Computed values

| compound | symmetry | case | functional | remark | result | observed |
|---|---|---|---|---|---|---|
| Y3PdIn2Al3 | P-62m, No. 189 | - | PBEsol | - | bulk modulus 86 GPa | - |
| RhAl8 | I4/mmm, No. 139 | (100)-oriented surface, 8.4 Å film | HSE06 | - | theoretical VBM–CBM gap 0.00 eV | - |
| orthorhombic calcium fluoride | - | neutral F vacancy (V_F) (4-fold site), 24-atom cell, Ca-rich | PET-OMat-S (machine-learned potential) | - | defect formation enthalpy ΔHf 1.18 eV | - |
| Cu6Zn3Sn3S8Se4 | Cm, No. 8 | substitutional P on the Se site (P_Se) (site 4 of 4), 25% P | LDA | - | theoretical energy gap between occupied and unoccupied states 0.000 eV | - |
| monoclinic Cu2SiS3 | Cc | Fe substituting for Si, 1 in 6 | r2SCAN+rVV10 | - | ΔE_sub 0.54 eV | - |
| Fe2Sb3 | R-3c, No. 167 | (10-11)-oriented surface, 10.4 Å film | r2SCAN | - | average DOS within approximately ±0.2 eV of the Fermi level 0.606 states/eV per atom; spin polarisation near the Fermi level -21.78 %; maximum site-projected spin moment 2.611 μ_B | - |
| In4AlP3Sb2 | I-4m2, No. 119 | (100)-oriented surface, 6.4 Å film | AM05 | - | electron affinity 4.43 eV | - |
| Ba2InGaO5 | Cm, No. 8 | - | WC | - | hole effective mass (harmonic mean over directions) 3.040 mₑ | - |
| Nb3ON2 | P4/mmm, No. 123 | - | SOGGA | doubtful: the cell and its end members may not have kept one structure | mixing energy relative to NbO and NbN in the Pm-3m structure -83.75 meV per atom | - |
| GaGeSe | R-3m, No. 166 | - | r2SCAN+D3(BJ) | - | average electron effective mass 0.10 mₑ | - |
| TaPt2 | Cmcm, No. 63 | (001)-oriented surface, 7.1 Å film | r2SCAN | - | ⟨dNN⟩ 2.684 Å; geometric slab thickness excluding atomic radii 4.649 Å; shortest interatomic distance 2.673 Å | - |
| Zr5Pt3 | P63/mcm | - | r2SCAN | - | length of lattice vector a 8.273 Å; lattice parameter c 5.371 Å | a = 8.182, c = 5.384 Å (hexagonal Mn5Si3-type, 300 K, powder XRD) |